{"formula": "C21H12OSe2", "sg": "P2/c", "xc": "MACE-MPA-0+D3(BJ) (machine-learned potential)", "remark": "doubtful: it relaxed to a cell whose proportions differ from the given one's by over 8%", "bulk modulus B [GPa]": 19}
{"formula": "CaO₆SeTi", "sg": "P312, #149", "xc": "SevenNet-l3i5 (machine-learned potential)", "elastic stiffness coefficient c44 [GPa]": 35.71, "ν_VRH": 0.307, "polycrystalline longitudinal sound velocity [km/s]": 6.472, "polycrystalline shear wave velocity [km/s]": 3.418, "Debye temperature from elastic constants [K]": 490.9}
{"formula": "SnPd2SeS2", "sg": "C2/m", "xc": "DFT (PBEsol)", "wavenumber of the lowest-lying optical phonon at the Brillouin zone centre (negative if imaginary) [cm^-1]": 70.08}
{"formula": "ordered Sn₀.₁₂₅Ge₀.₈₁₂₅Si₀.₀₆₂₅", "sg": "P3m1, #156", "case": "strained +5.4% in shear between [0001] and [112̄0]", "xc": "DFT (r2SCAN)", "mean nearest-neighbor separation [Å]": 2.466, "shortest bond length from Si to its first coordination sphere [Å]": 2.428, "longest Si bond length in the first coordination shell [Å]": 2.488}
{"formula": "Ga5Al3P6As2", "sg": "Cm", "xc": "DFT (r2SCAN)", "hole effective mass (harmonic mean over directions) [m_e]": 0.259}
{"formula": "Al₂As₅BGa₂", "sg": "R3m, #160", "xc": "hybrid DFT (HSE06)", "cell volume per atom [A^3/atom]": 21.0}
{"formula": "CdCl₆CsY", "sg": "P312, #149", "xc": "DFT (PBEsol)", "G_VRH [GPa]": 5.27, "polycrystalline Young's modulus (Hill) [GPa]": 14.16, "elastic stiffness coefficient c11 [GPa]": 28.32, "elastic stiffness coefficient c12 [GPa]": 15.23, "elastic stiffness coefficient c13 [GPa]": 11.15}
{"formula": "CdCoF₅", "sg": "Immm, #71", "case": "strained +2.4% in shear between [010] and [001]", "xc": "PBEsol+DMFT", "maximum long-time d-shell magnetic moment in the paramagnetic phase [μ_B]": 3.804, "maximum instantaneous local moment of a d shell [μ_B]": 3.827}
{"formula": "ordered Mg₀.₄Zn₀.₆S", "sg": "I4̄m2, #119", "xc": "PBEsol+D3(BJ)", "hole effective mass (harmonic mean over directions) [m_e]": 0.495}
{"formula": "hcp nickel", "case": "strained +1.5% in shear between [0001] and [11̄00]", "xc": "DFT (r2SCAN)", "mean nearest-neighbor separation [Å]": 2.446, "shortest bond length from Ni to its first coordination sphere [Å]": 2.446, "longest Ni bond length in the first coordination shell [Å]": 2.497}
{"formula": "AsSSc₃Se", "sg": "Imm2, #44", "xc": "DFT (PBEsol)", "cell volume per atom [A^3/atom]": 18.8}
{"formula": "tetrafluoromethane (CF₄)", "sg": "Cmc2₁, #36", "case": "external pressure of 1 GPa", "xc": "HSE06+D3", "conduction-band effective mass [m_e]": 0.66}
{"formula": "TiVPtS6", "sg": "Cm", "xc": "r2SCAN+rVV10", "net magnetic moment μ [Bohr magnetons per atom]": 0.11}
{"formula": "In3Al3P2As4", "sg": "P3m1", "case": "-0.75% biaxial strain in the (0001) plane", "xc": "hybrid DFT (HSE06)", "lattice parameter along the a axis [Å]": 4.078, "lattice parameter c [Å]": 20.31, "theoretical density [g/cm3]": 4.467, "mean nearest-neighbor separation [Å]": 2.476, "shortest bond length from In to its first coordination sphere [Å]": 2.557, "longest In bond length in the first coordination shell [Å]": 2.634}
{"formula": "AuCoNa₂O₄", "sg": "Pm, #6", "case": "(100) biaxial strain, ε = -1%", "xc": "hybrid DFT (HSE06)", "maximum atom-resolved spin moment [μ_B]": 1.784}
{"formula": "FePdMn2N", "sg": "P4/mmm", "xc": "rSCAN", "remark": "doubtful", "cell volume per atom [A^3/atom]": 12.4}
{"formula": "LaNi", "sg": "Cmcm, #63", "case": "(001) biaxial strain, ε = -1%", "xc": "DFT (r2SCAN)", "lattice parameter along the a axis [Å]": 3.784, "unit-cell parameter b [Å]": 10.89, "lattice parameter c [Å]": 4.379, "theoretical density [g/cm3]": 7.270, "mean nearest-neighbor separation [Å]": 2.832, "shortest bond length from La to its first coordination sphere [Å]": 2.944, "experimental value": "LaNi (Cmcm): a = 3.907, b = 10.81, c = 4.396 Å (on the paper's own axes)"}
{"formula": "F₆LiOs", "sg": "R3̄, #148", "xc": "DFT (LDA)", "calculated band gap [eV]": 0.79}
{"formula": "AsCaHg", "sg": "C2/m, #12", "xc": "hybrid DFT (HSE06)", "cell volume per atom [A^3/atom]": 25.8}
{"formula": "Ag₂MgS₄Sn", "sg": "Ama2, #40", "xc": "SevenNet-l3i5 (machine-learned potential)", "cell volume per atom [A^3/atom]": 24.6}
{"formula": "F₅NiRb₂", "sg": "P4/mmm, #123", "case": "ferromagnetic (110) sheets with alternating magnetization", "xc": "DFT (r2SCAN)", "maximum atom-resolved spin moment [μ_B]": 0.934, "energy with respect to the ferromagnetically initialized state [meV per Ni atom]": -0.12}
{"formula": "AlBN₂", "sg": "P3m1, #156", "xc": "DFT (r2SCAN)", "bulk modulus B [GPa]": 261}
{"formula": "Bi₂CaHfO₆", "sg": "R3, #146", "xc": "DFT (PBEsol)", "remark": "without LO-TO splitting", "maximum zone-center phonon frequency (no LO-TO splitting) [cm^-1]": 646}
{"formula": "CsPo", "sg": "P6₃/mmc, #194", "xc": "r2SCAN+SOC", "remark": "doubtful: it includes the strain energy of another functional's geometry", "formation enthalpy [eV atom⁻¹]": -0.88}